crystal; space group; theory; volume [Å³/atom]; lab value
Ag3CuS2; I4_1/a; r2SCANh; 19; Ag3CuS2 (I41/amd): volume 18.41 Å³/atom (diffraction)
Zr7TaO16; P1; r2SCAN; 11; -
Hg3S2F2; I2_13; r2SCAN+rVV10; 19; volume 19.26 Å³/atom (diffraction)
Sc5Te3; P6_3/mcm; r2SCAN; 23; -
LiAg4Sb; Cmmm; r2SCAN; 18; -
perovskite calcium metastannate; -; HSE06; 12; volume 12.42 Å³/atom (diffraction)
La4Sb2O; I4/mmm; r2SCAN+rVV10; 29; -
Pb2TeSe; R-3m; r2SCAN+rVV10; 32; -
HfVTc; Imma; r2SCAN; 16; -
SrCu4F12; Immm; r2SCAN+U; 13; -
Cs2Sn2O3; Pnma; r2SCAN; 28; volume 26.63 Å³/atom (diffraction)
Ta2GaC MAX phase; P6_3/mmc; r2SCAN+rVV10; 14; -
Sb4As2S3; P-3m1; HSE06+D3; 23; -
LuBi8In7O24; P1; r2SCANh; 14; -
HfTaSi; I4/mmm; r2SCAN; 18; -
Hg2Cd2ZnTe5; C2; r2SCAN+rVV10; 33; -